First-principles data

## SnSi6Ge7 (R3), (0001) plane strained biaxially by +1.6%, remaining dimensions unchanged
GFN1-xTB (tight binding) results
remark: doubtful: the result may have an error that comes from the set-up or the analysis
directional harmonic mean hole mass ⟨1/mh*⟩⁻¹: 0.196 m_e

## Nb3MoO8 (C222), uniaxial [001] strain of -1.5%
PBE results
D(E) averaged from about 0.4 eV below to about 0.4 eV above EF: 0.174 states/eV per atom

## GaN, under an applied pressure of 2.5 GPa
SevenNet-0 (machine-learned potential) results
remark: without LO-TO splitting
highest optical phonon frequency at Γ: 639 1/cm
experiment: GaN (P63mc) at ambient pressure: highest zone-centre phonon = 692 cm⁻¹ (300 K, inelastic x-ray scattering)

## NbTaN2 (P-6m2), ordered, space group P-6m2, 62% unlike pairs
PBEsol results
D(E) averaged from about 0.4 eV below to about 0.4 eV above EF: 0.119 states/eV per atom
relative energy vs. the P-6m2 ordering with 25% heteroatomic pairs: 0.351 meV atom⁻¹

## MgHgS2 (P4/mmm)
PET-MAD-S 1.6 (machine-learned potential) results
compression modulus: 75 GPa

## Sc2TaNbO8 (P2)
LDA results
remark: doubtful
directional harmonic mean hole mass ⟨1/mh*⟩⁻¹: 2.474 m_e

## SnSi2C3 (Cmc21)
LDA results
remark: doubtful
CBM effective mass: 0.33 m_e

## In2GaAlO6 (P-6m2), (11-20) plane strained biaxially by +3%, remaining dimensions unchanged
SevenNet-l3i5+D3(BJ) (machine-learned potential) results
strain energy per atom: 23.91 meV atom⁻¹
mean in-plane stress σ∥ (positive = tensile): 10.52 GPa

## AgCd (Pm-3m)
PBEsol+D3(BJ) results
D(E) averaged from about 0.2 eV below to about 0.2 eV above EF: 0.236 states/eV per atom
⟨vF⟩: 15.77 10⁵ m/s
arithmetic mean of the Voigt and Reuss shear moduli: 26.26 GPa
VRH Young's modulus: 73.53 GPa
elastic stiffness c11: 126.3 GPa
elastic stiffness c12: 120.8 GPa

## SnSiO4 (Pmn21), +1% biaxial strain in the (001) plane, other dimensions held
vdW-DF-C09 results
CBM effective mass: 0.27 m_e

## BaPb3 (R-3m), -1% uniaxial strain along [0001]
LDA results
D(E) averaged from about 0.4 eV below to about 0.4 eV above EF: 0.475 states/eV per atom
strain energy per atom: 0.716 meV atom⁻¹
axial stress under uniaxial loading (tensile positive): -0.686 GPa

## CaV2B2O7 (R-3c)
r2SCAN results
net magnetization: 0.00 μ_B/atom

## Ga2AlAs3 (P3m1), (0001) in-plane biaxial strain of +1.6%
PET-OMAD-S+D3(BJ) (machine-learned potential) results
remark: without LO-TO splitting
highest optical phonon frequency at Γ: 364 1/cm

## NiCuAl2 (P4/mmm), (110) in-plane biaxial strain of -4.5%
LDA results
D(E) averaged from about 0.2 eV below to about 0.2 eV above EF: 0.230 states/eV per atom
⟨vF⟩: 9.094 10⁵ m/s
strain energy per atom: 56.56 meV atom⁻¹
mean in-plane stress σ∥ (positive = tensile): -18.63 GPa

## GeSb2Te4, two-dimensional structure
HSE06 results
remark: doubtful
valence band maximum below the vacuum level: 4.70 eV

## HfNiSi (Pnma)
PBE results
formation energy from the elements: -0.89 eV atom⁻¹

## TiSn2S6, two-dimensional structure
revTPSS results
valence band maximum below the vacuum level: 6.52 eV

## La2NiAlO6 (P4/mmm)
PET-OMat-S (machine-learned potential) results
compression modulus: 172 GPa

## MnCoAs4 (P2/m), (001) in-plane biaxial strain of +2%
PBEsol results
net magnetization: 0.15 μ_B/atom

## BiSbTe3 (Cm)
PET-OMat-S+D3(BJ) (machine-learned potential) results
volume: 32.9 Å³/atom

## Fe3Pt2Ni3 (P4mm)
EAM (force field) results
arithmetic mean of the Voigt and Reuss shear moduli: 48.92 GPa
VRH Young's modulus: 134.8 GPa
elastic stiffness c11: 217.8 GPa
elastic stiffness c12: 163.8 GPa
elastic stiffness c13: 174.4 GPa
elastic stiffness c33: 195.0 GPa

## Sr2HfNbO6 (I4/m)
MACE-MPA-0 (machine-learned potential) results
formation energy from the elements: -3.20 eV atom⁻¹

## Mn2OSe (P-4m2), +1% biaxial strain in the (001) plane
PBEsol results
unit cell dimension a: 3.687 angstrom
cell length c: 4.643 angstrom
ρ: 5.389 g/cm3
average nearest-neighbor distance: 2.089 angstrom
shortest Se–neighbor distance in the first coordination shell: 2.480 angstrom
longest Se–X distance (X = first-shell neighbor): 2.480 angstrom

## hexagonal WO3 (P6/mmm), under an applied pressure of 10 GPa
PBEsol results
volume change: -4.875 %

## WMoS3Te (P3m1), (0001) in-plane biaxial strain of -4.5%
LDA results
computed Eg: 0.22 eV

## TiMoCN (P3m1), -1% uniaxial strain along [0001]
SevenNet-l3i5 (machine-learned potential) results
volume: 10.4 Å³/atom

## orthorhombic GeS
PBE0 results
computed Eg: 2.46 eV
experiment: band gap = 1.7 eV (orthorhombic distorted rocksalt)

## 3R-MoS2 (R3m), -0.5% biaxial strain in the (0001) plane
PET-MAD-S 1.6+D3(BJ) (machine-learned potential) results
strain energy per atom: 0.854 meV atom⁻¹
mean in-plane stress σ∥ (positive = tensile): -1.583 GPa

## YCoGa5 (P4/mmm), under an applied pressure of 3 GPa
r2SCAN results
volume: 16.4 Å³/atom

## ScMn2AlC (P4/mmm), ferromagnetic
LDA results
computed Eg: 0.00 eV

## Al
SCAN results
volume: 16.1 Å³/atom
experiment: volume = 16.41 Å³/atom (diffraction)

## Ti5Pt5Ge3Si2 (R3m), (0001) in-plane biaxial strain of +2.4%
SevenNet-0 (machine-learned potential) results
volume: 17.8 Å³/atom